DFT results

Ca2MgTe3 (P-3m1) by r²SCAN => volume 30 Å³/atom
Na2AgCl3 (Immm), +1% biaxial strain in the (001) plane by HSE => volume 23 Å³/atom
SrCaAuCu (Amm2) by r²SCAN => volume 27 Å³/atom
AgAuGa2Se4 (P2/m) by GGA-PBEsol => volume 29 Å³/atom
La2Pd3Ge (R-3m) by r²SCAN => volume 20 Å³/atom
Sc2AlN3 (P-3m1), -0.5% (0001) biaxial strain by SCAN => volume 10 Å³/atom
1T-TiTe2 (P-3m1) by DFT-LDA => volume 25 Å³/atom; vs measured: volume = 26.76 Å³/atom (diffraction)
Zr2CdN (Cmcm) by r²SCAN+D3(BJ)+SOC => volume 17 Å³/atom
ordered PTeSe0.5S0.5 (P-1) by GGA-PBEsol => volume 25 Å³/atom
ZnPbF6 (R-3) by r²SCAN => volume 11 Å³/atom
NaLi2Sb (R3m) by r²SCAN => volume 25 Å³/atom
211 MAX phase Ta2AlC, -2% (11-20) biaxial strain by MS-PBEl => volume 14 Å³/atom
Hg2Br3I (Cm) by HSE06+D3 => volume 37 Å³/atom
BaCaSi4 (C2221) by HSE => volume 23 Å³/atom
BaMgO2 (P4/nmm) by PBEsol+D3(BJ) => volume 15 Å³/atom
YLuSbTe (C2/m) by GAM => volume 30 Å³/atom